{"compound": "tetragonal GeO₂", "experiment": "volume 9.26 Å³/atom (diffraction)", "method": "MACE-MPA-0 (machine-learned potential)", "volume [Å³/atom]": 9.7}